Calculated properties

DFT (PBEsol) run on GaInAlN₃ (P4mm) finished: V/N = 11 Å³ per atom
DFT (PBE) run on GaAl₂Sb₃ (P3̄m1) finished: V/N = 24 Å³ per atom
PET-OMat-S (machine-learned potential) run on ordered Zn₀.₅Cd₀.₅Ge₀.₅Si₀.₅O₃ (R3), +3% uniaxial strain along [0001] finished: V/N = 11 Å³ per atom
GFN1-xTB (tight binding) run on 8H-silicon carbide (P6₃mc), -0.8% biaxial strain in the (0001) plane finished: V/N = 11 Å³ per atom [experiment: unstrained SiC (8-layer polytype, P63mc): volume 10.34 Å³/atom (diffraction)]
DFT (PBE) run on Ca3SiO (Imma), +2% biaxial strain in the (001) plane finished: V/N = 22 Å³ per atom [experiment: unstrained Ca3SiO (Pnma): volume 20.98 Å³/atom (diffraction)]
DFT (PBE) run on Hf8Al2C3N3 (P-3m1) finished: V/N = 14 Å³ per atom
PET-OMAD-S (machine-learned potential) run on Ga₂InN₃ (P3m1) finished: V/N = 13 Å³ per atom
DFT (PBE) run on NbRu₃O₈ (Cmmm) finished: V/N = 11 Å³ per atom
DFT (r2SCAN) run on InGa₅As₆ (P3m1), -1% uniaxial strain along [0001] finished: V/N = 24 Å³ per atom
DFT (PBE) run on Pb2ZrTiO6 (I4/m), +1.5% biaxial strain in the (001) plane finished: V/N = 14 Å³ per atom
DFT (PBEsol) run on orthorhombic perovskite potassium niobate, started as Pm finished: V/N = 13 Å³ per atom [experiment: volume 12.94 Å³/atom (diffraction)]
DFT (PBEsol) run on Sn₃SSeTe (I4mm) finished: V/N = 27 Å³ per atom
SevenNet-l3i5+D3(BJ) (machine-learned potential) run on GaAlB2N4 (Amm2), -1% uniaxial strain along [100] finished: V/N = 8 Å³ per atom
MACE-MPA-0 (machine-learned potential) run on Co₃Pd₂Ni₃ (Pm), -2% biaxial strain in the (001) plane finished: V/N = 12 Å³ per atom
DFT (PBE) run on Ti₂CSi (Pmmn), at 3 GPa finished: V/N = 13 Å³ per atom
DFT (r2SCAN) run on Pb₃Sn₃STe₅ (Pmmm), -0.75% uniaxial strain along [001] finished: V/N = 32 Å³ per atom